high quartz (silica) by HSE03 → calculated bandgap 7.2 eV [lab value: SiO2 (amorphous): band gap 8.9 eV (approximate)]
tetragonal sodium iron cadmium arsenide Na2FeCdAs2 (space group P-4m2) by MACE-MPA-0 (machine-learned potential) → atomic volume 21 A^3/atom
monoclinic ordered MoTe0.75S1.25 (space group Cm), Sc-on-Mo substitution (Sc_Mo) (next to 4 S and 2 Te), 25% Sc substitution by r2SCAN+D3(BJ) → calculated highest occupied to lowest unoccupied eigenvalue gap 0.000 eV
tetragonal SiS2 (space group I-42d), (110) surface, 9.7 Å film by DFT-PBEsol → electron affinity χ 4.3 eV
Hf2ZrTiO8 (space group Cmmm), neutral O vacancy (next to 2 Hf and 1 Zr), 24-atom cell, from the pure elements by DFT-r2SCAN (remark: doubtful) → defect formation energy 7.2 eV
orthorhombic W-Mo compound WMo2 (010) surface (space group Fmmm), 6.7 Å thin film by DFT-PBEsol → average nearest-neighbour interatomic distance 2.657 Å, slab thickness between the outermost nuclei 4.295 Å, closest atom–atom distance 2.655 Å
monoclinic ordered Hf0.5Zr0.5SeTe (space group P2/m), Sb-on-Te substitution (Sb_Te), 25% Sb substitution by DFT (LDA) → electronic density of states near the Fermi level (within about 0.4 eV) 0.344 states/eV per atom
tetragonal lithium nitride hydride (001) surface (space group I4_1/a), 12.3 Å thin film by DFT-r2SCAN → slab thickness between the outermost nuclei 11.55 Å, closest atom–atom distance 1.846 Å
corundum-type indium sulfide (0001) surface, 8.8 Å thin film by rSCAN → electron affinity χ 5.1 eV
orthorhombic manganese ruthenium platinum phosphide Mn2RuPtP2 (100) surface (space group Pmn2_1), 3.6 Å thin film by DFT-r2SCAN → WF 4.5 eV
WSSe (space group P-3m1), sheet, 1 layer by DFT-r2SCAN (remark: doubtful) → electron affinity χ 4.2 eV
tetragonal WGeSi (110) surface (space group I4mm), 11.5 Å thin film by DFT-PBE (remark: doubtful: it includes the strain energy of another functional's geometry) → surface energy γ 2.0 J/m^2
rock-salt rubidium hydride (space group Fm-3m) by DFT-PBEsol → a-axis lattice constant 5.926 Å, ρ 2.760 g/cc, average nearest-neighbour interatomic distance 2.963 Å, closest atom–atom distance 2.963 Å [lab value: a = 6.049 Å (B1), density 2.6 g/cm³ (rock salt, direct determination)]
TaNbN2 (space group Imm2), (100) surface, 5.9 Å film by DFT-PBE → WF 4.2 eV
orthorhombic ordered Sn0.5Ge0.5 (001) surface (space group Pmma), H-passivated thin film, t = 18.8 Å by DFT-r2SCAN (remark: doubtful) → electronic density of states near the Fermi level (within about 0.2 eV) 0.040 states/eV per atom
cubic zirconium platinum silicide ZrPtSi (110) surface (space group F-43m), 10.7 Å thin film by SCAN → electron affinity χ 3.8 eV
tetragonal Nb4CN2 (100) surface (space group I-4m2), 4.4 Å thin film by PET-OMat-S (machine-learned potential) → surface energy γ 1.6 J/m^2
SnSi5C6 (space group P3m1), N substituting for C (site 6 of 6), 1 in 24 by PET-OMAD-S (machine-learned potential) → substitution energy E_sub -1.2 eV
orthorhombic perovskite barium metaplumbate by DFT (LDA) → formation energy -2.0 eV per atom
monoclinic ordered Si1.5Ge0.5CO2 (space group C2), 2D sheet, 1-layer-thick film by PBE+D3(BJ) → energy of cleavage 0.4 J/m^2
α-Ga2O3 (space group R-3c), (0001) surface, 9.0 Å film by DFT (LDA) (remark: doubtful: it includes the strain energy of another functional's geometry) → surface energy γ 1.6 J/m^2
monoclinic indium gallium arsenide InGa5As6 (space group Cm) by PBE0@PBE → calculated bandgap 1.5 eV
trigonal SiH (space group P-3m1), 2D sheet, 5L by PBE0@PBE (remark: doubtful: differences from other cells or methods may come from unequal k-meshes, smearings or other settings) → calculated bandgap 3.4 eV
cubic zinc selenide (110) surface, 4.1 Å thin film by LDA+U → electron affinity χ 3.8 eV [lab value: electron affinity 4.12 eV ((110) face, photoemission ionisation energy minus band gap)]